First-principles data

When unstrained ZnY (Pm-3m) is measured, the volume is 22.90 Å³/atom (diffraction).
Task: estimate the DFT (PBEsol) result for B2 ZnY (biaxially strained by -2% in the (111) plane).
Answer: volume 21.2 Å³/atom

In the lab, GaAs (cubic, F-43m) shows a band gap of 1.42 eV (direct).
Task: estimate the hybrid DFT (HSE06) result for wurtzite GaAs (P63mc).
Answer: calculated band gap 1.32 eV